Calculated properties

HSE06 run on (100) tetragonal Fe₂PtNi surface [#139], 7.3 Å film finished: calculated electronic band gap = 0.0 eV
PBEsol run on (100) monoclinic TiV₆Mn₂ surface [#12], 17.6 Å film finished: calculated electronic band gap = 0.0 eV
LDA run on rhombohedral Bi₂Se₂Te [#160], two-dimensional structure, 1 layer finished: calculated electronic band gap = 0.8 eV; vs lab value: bulk Bi2Se2Te (alloy, R-3m): band gap = 0.25 eV (ARPES at 10-80 K)
HSE06 run on Ba2FeCu3Ga10 [Cm] finished: calculated electronic band gap = 0.0 eV
r²SCAN run on Mg3Sc4Al [P4/mmm], (110) surface, 4.9 Å film finished: calculated electronic band gap = 0.0 eV
SCAN+rVV10 run on C49 zirconium disilicide finished: calculated electronic band gap = 0.0 eV; vs lab value: band gap = 0 eV (metallic, no gap)
mBEEF run on (112̄0) trigonal MgCdSSe surface [#156], 6.3 Å film finished: calculated electronic band gap = 3.0 eV
optB86b-vdW run on (100) orthorhombic NbRu₅ surface [#65], 7.6 Å film finished: calculated electronic band gap = 0.0 eV
vdW-DF2 run on cubic TiAg₂Al [#225] finished: calculated electronic band gap = 0.0 eV
PBEsol run on (100) tetragonal BaTiRhP₂ surface [#119], 7.9 Å film finished: calculated electronic band gap = 0.0 eV
HSE06 run on tetragonal Cd₂SePo [#122] finished: calculated electronic band gap = 0.6 eV
PBEsol run on Sc3Cu3SiGe2 [P-62m], (10-10) surface, 5.6 Å film finished: calculated electronic band gap = 0.0 eV
HSE06 run on (101) tetragonal HfPdZn₄ surface [#123], 11.5 Å film finished: calculated electronic band gap = 0.0 eV
HISS run on (100) orthorhombic Si₂CSn surface [#42], 16.5 Å film finished: calculated electronic band gap = 1.4 eV
HSE06 run on tetragonal Mo₂IrCo [#123] finished: calculated electronic band gap = 0.0 eV
GW (G0W0 from HSE06) run on trigonal CaSnTeO₆ [#149] finished: calculated electronic band gap = 5.7 eV
HSEsol run on (112̄0) trigonal KCrOsO₆ surface [#149], 5.1 Å film (remark: not the ground state) finished: calculated electronic band gap = 3.0 eV
AM05 run on Ca₄GeS₅, (100) thin film, about 9 Å thick (on the ordered crystal's own axes), with Pb for the outermost Ca finished: calculated electronic band gap = 1.7 eV
rev-vdW-DF2 run on monoclinic W₂S₃Te [#12], two-dimensional structure, 1 layer finished: calculated electronic band gap = 1.6 eV
HSE06 run on monoclinic PtSbAs [#14] finished: calculated electronic band gap = 0.0 eV
r²SCAN run on (100) tetragonal HfAuAg surface [#129], 10.3 Å film finished: calculated electronic band gap = 0.0 eV
MS1 run on Al2PAs [Pmn21] finished: calculated electronic band gap = 2.1 eV
HSE06 run on (112̄0) hexagonal lutetium oxyselenide surface [#194], 5.6 Å film finished: calculated electronic band gap = 3.0 eV
GW (G0W0 from HSE06) run on rhombohedral PdSnF₆ [#166] finished: calculated electronic band gap = 4.4 eV
HISS run on monoclinic MgY₂F₈ [#12] finished: calculated electronic band gap = 10.8 eV
HSE06 run on Pt8Ni [I4/mmm], (001) surface, 7.7 Å film finished: calculated electronic band gap = 0.0 eV
HSE06+D3(BJ) run on monoclinic Pd₃NiSe₈ [#12], two-dimensional structure, 2 layers finished: calculated electronic band gap = 0.0 eV
HSE06 run on rhombohedral CaCu₂Al [#166] finished: calculated electronic band gap = 0.0 eV
r²SCAN run on (0001) rhombohedral Y₂Pd₆B surface [#166], 4.6 Å film finished: calculated electronic band gap = 0.0 eV
PBEsol run on Sr2Pt2In [C2/c], (010) surface, 8.9 Å film finished: calculated electronic band gap = 0.0 eV
vdW-DF3-opt2 run on (110) tetragonal In₈Se surface [#139], 16.0 Å film finished: calculated electronic band gap = 0.0 eV
B1WC run on triclinic Mg₄SiGe₃P₂As₆ [#1] finished: calculated electronic band gap = 2.0 eV